Calculations on an isolated sheet of orthorhombic tin selenide (Pnma) (2L) with HSE06@PBE yield a computed direct band gap of 1.461 eV. Measurements on bulk SnSe (orthorhombic (GeS-type, Pnma)) find a smallest direct gap of 1.07 eV (single crystal, 20 K, photoreflectance).